Calculated properties

* Ta2C (space group P63/mmc): DFT (r2SCAN) average volume per atom 14 Å³/atom; vs lab value: Ta2C (P-3m1): volume 13.77 Å³/atom (293 K, diffraction)
* cubic ZrO2 (space group Fm-3m): DFT (r2SCAN) average volume per atom 11 Å³/atom; vs lab value: volume 10.99 Å³/atom (diffraction)
* SrLaV2O6 (space group No. 225): DFT (r2SCAN) average volume per atom 12 Å³/atom
* ScNi4Si (space group Cmmm): DFT (PBEsol) average volume per atom 12 Å³/atom
* GaSi3Se (space group No. 160): HSE06+D3 average volume per atom 21 Å³/atom
* Na2ScHf2As3S2 (space group I4/mmm): r2SCAN+rVV10 average volume per atom 21 Å³/atom
* NaAlGeTe4 (space group No. 82): r2SCAN+rVV10 average volume per atom 35 Å³/atom
* Ra2Ba2O(O2)3 (space group No. 129): r2SCAN+rVV10 average volume per atom 18 Å³/atom